Computed values

- tetragonal Cu-Mo-Ru compound Cu₂MoRu (space group P4/mmm, #123): r²SCAN direction-averaged resistivity scaling figure of merit (ρ_0λ) 7.523 10⁻¹⁶ Ω m², basal-plane ρλ 5.500 10⁻¹⁶ Ω m², ρλ along the c-axis 28.47 10⁻¹⁶ Ω m², VRH Poisson's ratio 0.355, polycrystalline longitudinal elastic wave velocity v_l 5.620 km/s, aggregate shear-wave velocity V_S 2.668 km/s
- cubic Li-Au compound Li₃Au (space group Fm3̄m, #225), -3% uniaxial strain along [001]: PBEsol (remark: doubtful: the differences between the cells may be largely numerical noise or rounding) direction-averaged resistivity scaling figure of merit (ρ_0λ) 12.01 10⁻¹⁶ Ω m², basal-plane ρλ 11.88 10⁻¹⁶ Ω m², ρλ along the c-axis 12.28 10⁻¹⁶ Ω m²
- tetragonal titanium tantalum carbide (TiTaC₂) (space group P4/mmm, #123): r²SCAN direction-averaged resistivity scaling figure of merit (ρ_0λ) 9.434 10⁻¹⁶ Ω m², basal-plane ρλ 9.507 10⁻¹⁶ Ω m², ρλ along the c-axis 9.290 10⁻¹⁶ Ω m², VRH Poisson's ratio 0.198, polycrystalline longitudinal elastic wave velocity v_l 7.878 km/s, aggregate shear-wave velocity V_S 4.835 km/s
- tetragonal Ta-Co-Al compound TaCo₂Al (space group P4/mmm, #123): PBEsol direction-averaged resistivity scaling figure of merit (ρ_0λ) 8.519 10⁻¹⁶ Ω m², basal-plane ρλ 8.577 10⁻¹⁶ Ω m², ρλ along the c-axis 8.406 10⁻¹⁶ Ω m², VRH Poisson's ratio 0.299, polycrystalline longitudinal elastic wave velocity v_l 5.695 km/s, aggregate shear-wave velocity V_S 3.048 km/s
- trigonal TiHfCN (space group P3m1, #156): r²SCAN direction-averaged resistivity scaling figure of merit (ρ_0λ) 13.15 10⁻¹⁶ Ω m², basal-plane ρλ 20.38 10⁻¹⁶ Ω m², ρλ along the c-axis 7.694 10⁻¹⁶ Ω m², VRH Poisson's ratio 0.253, polycrystalline longitudinal elastic wave velocity v_l 6.900 km/s, aggregate shear-wave velocity V_S 3.966 km/s; vs experiment: TiHfCN (alloy, Fm-3m): Poisson's ratio = 0.21 (sound velocity)
- hexagonal Rh-Ru compound RhRu₃ (space group P6̄m2, #187): PBEsol direction-averaged resistivity scaling figure of merit (ρ_0λ) 5.455 10⁻¹⁶ Ω m², basal-plane ρλ 4.873 10⁻¹⁶ Ω m², ρλ along the c-axis 7.166 10⁻¹⁶ Ω m², VRH Poisson's ratio 0.263, polycrystalline longitudinal elastic wave velocity v_l 6.800 km/s, aggregate shear-wave velocity V_S 3.856 km/s
- MoSiC2 (space group P-4m2): PBEsol direction-averaged resistivity scaling figure of merit (ρ_0λ) 7.952 10⁻¹⁶ Ω m², basal-plane ρλ 7.469 10⁻¹⁶ Ω m², ρλ along the c-axis 9.132 10⁻¹⁶ Ω m², VRH Poisson's ratio 0.380, polycrystalline longitudinal elastic wave velocity v_l 7.413 km/s, aggregate shear-wave velocity V_S 3.260 km/s
- TaNbP2 (space group P-6m2): PBEsol direction-averaged resistivity scaling figure of merit (ρ_0λ) 47.05 10⁻¹⁶ Ω m², basal-plane ρλ 56.12 10⁻¹⁶ Ω m², ρλ along the c-axis 35.56 10⁻¹⁶ Ω m², VRH Poisson's ratio 0.244, polycrystalline longitudinal elastic wave velocity v_l 6.496 km/s, aggregate shear-wave velocity V_S 3.782 km/s
- tetragonal Ta-Nb-Ru compound TaNbRu₂ (space group P4/mmm, #123): PBEsol direction-averaged resistivity scaling figure of merit (ρ_0λ) 7.552 10⁻¹⁶ Ω m², basal-plane ρλ 7.789 10⁻¹⁶ Ω m², ρλ along the c-axis 7.118 10⁻¹⁶ Ω m², VRH Poisson's ratio 0.345, polycrystalline longitudinal elastic wave velocity v_l 5.418 km/s, aggregate shear-wave velocity V_S 2.638 km/s
- trigonal tungsten aluminum nitride (WAlN₂) (space group P3m1, #156): PBEsol direction-averaged resistivity scaling figure of merit (ρ_0λ) 11.82 10⁻¹⁶ Ω m², basal-plane ρλ 16.11 10⁻¹⁶ Ω m², ρλ along the c-axis 7.717 10⁻¹⁶ Ω m², VRH Poisson's ratio 0.322, polycrystalline longitudinal elastic wave velocity v_l 6.571 km/s, aggregate shear-wave velocity V_S 3.365 km/s
- NiAs-type NiTe (space group P63/mmc): r²SCAN direction-averaged resistivity scaling figure of merit (ρ_0λ) 8.444 10⁻¹⁶ Ω m², basal-plane ρλ 10.19 10⁻¹⁶ Ω m², ρλ along the c-axis 6.288 10⁻¹⁶ Ω m², VRH Poisson's ratio 0.354, polycrystalline longitudinal elastic wave velocity v_l 4.239 km/s, aggregate shear-wave velocity V_S 2.014 km/s
- IrCu (space group P-6m2): PBEsol direction-averaged resistivity scaling figure of merit (ρ_0λ) 6.413 10⁻¹⁶ Ω m², basal-plane ρλ 5.922 10⁻¹⁶ Ω m², ρλ along the c-axis 7.689 10⁻¹⁶ Ω m², VRH Poisson's ratio 0.336, polycrystalline longitudinal elastic wave velocity v_l 4.945 km/s, aggregate shear-wave velocity V_S 2.458 km/s
- TiIrAl (space group I4mm): r²SCAN direction-averaged resistivity scaling figure of merit (ρ_0λ) 15.04 10⁻¹⁶ Ω m², basal-plane ρλ 15.58 10⁻¹⁶ Ω m², ρλ along the c-axis 14.08 10⁻¹⁶ Ω m², VRH Poisson's ratio 0.295, polycrystalline longitudinal elastic wave velocity v_l 5.426 km/s, aggregate shear-wave velocity V_S 2.925 km/s
- trigonal Ag-Cu-In compound AgCuIn₂ (space group P3̄m1, #164): PBEsol direction-averaged resistivity scaling figure of merit (ρ_0λ) 8.111 10⁻¹⁶ Ω m², basal-plane ρλ 7.786 10⁻¹⁶ Ω m², ρλ along the c-axis 8.851 10⁻¹⁶ Ω m², VRH Poisson's ratio 0.421
- sudburyite (PdSb) (space group P63/mmc): r²SCAN direction-averaged resistivity scaling figure of merit (ρ_0λ) 10.28 10⁻¹⁶ Ω m², basal-plane ρλ 10.36 10⁻¹⁶ Ω m², ρλ along the c-axis 10.12 10⁻¹⁶ Ω m², VRH Poisson's ratio 0.363, polycrystalline longitudinal elastic wave velocity v_l 4.198 km/s, aggregate shear-wave velocity V_S 1.948 km/s
- hexagonal vanadium diboride: PBEsol direction-averaged resistivity scaling figure of merit (ρ_0λ) 7.062 10⁻¹⁶ Ω m², basal-plane ρλ 7.531 10⁻¹⁶ Ω m², ρλ along the c-axis 6.279 10⁻¹⁶ Ω m², VRH Poisson's ratio 0.167, polycrystalline longitudinal elastic wave velocity v_l 11.07 km/s, aggregate shear-wave velocity V_S 6.996 km/s
- trigonal Ni-Rh-Al compound NiRhAl (space group P3m1, #156): PBEsol direction-averaged resistivity scaling figure of merit (ρ_0λ) 9.120 10⁻¹⁶ Ω m², basal-plane ρλ 7.272 10⁻¹⁶ Ω m², ρλ along the c-axis 18.55 10⁻¹⁶ Ω m², VRH Poisson's ratio 0.302, polycrystalline longitudinal elastic wave velocity v_l 6.216 km/s, aggregate shear-wave velocity V_S 3.312 km/s
- trigonal palladium gold indium antimonide (PdAuInSb) (space group P3m1, #156): PBEsol direction-averaged resistivity scaling figure of merit (ρ_0λ) 13.27 10⁻¹⁶ Ω m², basal-plane ρλ 12.24 10⁻¹⁶ Ω m², ρλ along the c-axis 15.95 10⁻¹⁶ Ω m², VRH Poisson's ratio 0.374, polycrystalline longitudinal elastic wave velocity v_l 3.719 km/s, aggregate shear-wave velocity V_S 1.668 km/s
- C15 LaRh₂: PBEsol direction-averaged resistivity scaling figure of merit (ρ_0λ) 17.56 10⁻¹⁶ Ω m², VRH Poisson's ratio 0.351, polycrystalline longitudinal elastic wave velocity v_l 4.598 km/s, aggregate shear-wave velocity V_S 2.202 km/s, Θ_D (elastic) 280.6 K
- trigonal Ag-Cu-Al compound AgCuAl (space group P3m1, #156): PBEsol direction-averaged resistivity scaling figure of merit (ρ_0λ) 9.054 10⁻¹⁶ Ω m², basal-plane ρλ 8.986 10⁻¹⁶ Ω m², ρλ along the c-axis 9.193 10⁻¹⁶ Ω m², VRH Poisson's ratio 0.353, polycrystalline longitudinal elastic wave velocity v_l 4.789 km/s, aggregate shear-wave velocity V_S 2.282 km/s
- tetragonal VGeSi (space group I4mm, #107): PBEsol direction-averaged resistivity scaling figure of merit (ρ_0λ) 12.26 10⁻¹⁶ Ω m², basal-plane ρλ 11.29 10⁻¹⁶ Ω m², ρλ along the c-axis 14.80 10⁻¹⁶ Ω m², VRH Poisson's ratio 0.192, polycrystalline longitudinal elastic wave velocity v_l 7.296 km/s, aggregate shear-wave velocity V_S 4.505 km/s
- trigonal tantalum niobium silicide (TaNbSi) (space group P3m1, #156): PBEsol direction-averaged resistivity scaling figure of merit (ρ_0λ) 12.36 10⁻¹⁶ Ω m², basal-plane ρλ 11.15 10⁻¹⁶ Ω m², ρλ along the c-axis 15.76 10⁻¹⁶ Ω m², VRH Poisson's ratio 0.395, polycrystalline longitudinal elastic wave velocity v_l 4.785 km/s, aggregate shear-wave velocity V_S 1.994 km/s
- ScS (space group P63/mmc): PBEsol direction-averaged resistivity scaling figure of merit (ρ_0λ) 13.43 10⁻¹⁶ Ω m², basal-plane ρλ 16.43 10⁻¹⁶ Ω m², ρλ along the c-axis 9.841 10⁻¹⁶ Ω m², VRH Poisson's ratio 0.241, polycrystalline longitudinal elastic wave velocity v_l 7.365 km/s, aggregate shear-wave velocity V_S 4.304 km/s
- TiNbAl2 (space group I4/mmm): PBEsol direction-averaged resistivity scaling figure of merit (ρ_0λ) 10.15 10⁻¹⁶ Ω m², basal-plane ρλ 10.96 10⁻¹⁶ Ω m², ρλ along the c-axis 8.858 10⁻¹⁶ Ω m², VRH Poisson's ratio 0.303
- tetragonal Ti-Ag-Al compound TiAgAl₂ (space group I4̄m2, #119): PBEsol direction-averaged resistivity scaling figure of merit (ρ_0λ) 9.908 10⁻¹⁶ Ω m², basal-plane ρλ 11.90 10⁻¹⁶ Ω m², ρλ along the c-axis 7.424 10⁻¹⁶ Ω m², VRH Poisson's ratio 0.296, polycrystalline longitudinal elastic wave velocity v_l 5.831 km/s, aggregate shear-wave velocity V_S 3.137 km/s
- hexagonal tantalum molybdenum carbide (TaMoC₂) (space group P6̄m2, #187): r²SCAN direction-averaged resistivity scaling figure of merit (ρ_0λ) 10.73 10⁻¹⁶ Ω m², basal-plane ρλ 8.519 10⁻¹⁶ Ω m², ρλ along the c-axis 22.34 10⁻¹⁶ Ω m², VRH Poisson's ratio 0.260, polycrystalline longitudinal elastic wave velocity v_l 7.143 km/s, aggregate shear-wave velocity V_S 4.071 km/s
- tetragonal W-Mo-Pt compound WMo₂Pt (space group P4/mmm, #123): r²SCAN direction-averaged resistivity scaling figure of merit (ρ_0λ) 6.032 10⁻¹⁶ Ω m², basal-plane ρλ 6.363 10⁻¹⁶ Ω m², ρλ along the c-axis 5.463 10⁻¹⁶ Ω m², VRH Poisson's ratio 0.316, polycrystalline longitudinal elastic wave velocity v_l 5.449 km/s, aggregate shear-wave velocity V_S 2.829 km/s
- tetragonal Sc-Au compound ScAu₂ (space group I4/mmm, #139): PBEsol direction-averaged resistivity scaling figure of merit (ρ_0λ) 16.13 10⁻¹⁶ Ω m², basal-plane ρλ 15.70 10⁻¹⁶ Ω m², ρλ along the c-axis 17.07 10⁻¹⁶ Ω m², VRH Poisson's ratio 0.329
- tetragonal Rh-Ag compound Rh₃Ag (space group P4/mmm, #123): r²SCAN direction-averaged resistivity scaling figure of merit (ρ_0λ) 6.357 10⁻¹⁶ Ω m², basal-plane ρλ 5.694 10⁻¹⁶ Ω m², ρλ along the c-axis 8.287 10⁻¹⁶ Ω m², VRH Poisson's ratio 0.297, polycrystalline longitudinal elastic wave velocity v_l 5.315 km/s, aggregate shear-wave velocity V_S 2.854 km/s
- TiRhNiAl (space group P4mm): PBEsol direction-averaged resistivity scaling figure of merit (ρ_0λ) 9.648 10⁻¹⁶ Ω m², basal-plane ρλ 12.27 10⁻¹⁶ Ω m², ρλ along the c-axis 6.757 10⁻¹⁶ Ω m², VRH Poisson's ratio 0.349, polycrystalline longitudinal elastic wave velocity v_l 6.053 km/s, aggregate shear-wave velocity V_S 2.914 km/s
- tetragonal Ta-Al-Ru compound TaAlRu₂ (space group P4/mmm, #123): PBEsol direction-averaged resistivity scaling figure of merit (ρ_0λ) 24.96 10⁻¹⁶ Ω m², basal-plane ρλ 20.10 10⁻¹⁶ Ω m², ρλ along the c-axis 48.33 10⁻¹⁶ Ω m², VRH Poisson's ratio 0.277, polycrystalline longitudinal elastic wave velocity v_l 5.952 km/s, aggregate shear-wave velocity V_S 3.303 km/s
- hexagonal Na-Cu compound NaCu₂ (space group P6/mmm, #191): r²SCAN direction-averaged resistivity scaling figure of merit (ρ_0λ) 12.24 10⁻¹⁶ Ω m², basal-plane ρλ 9.854 10⁻¹⁶ Ω m², ρλ along the c-axis 23.77 10⁻¹⁶ Ω m², VRH Poisson's ratio 0.298, polycrystalline longitudinal elastic wave velocity v_l 3.464 km/s, aggregate shear-wave velocity V_S 1.859 km/s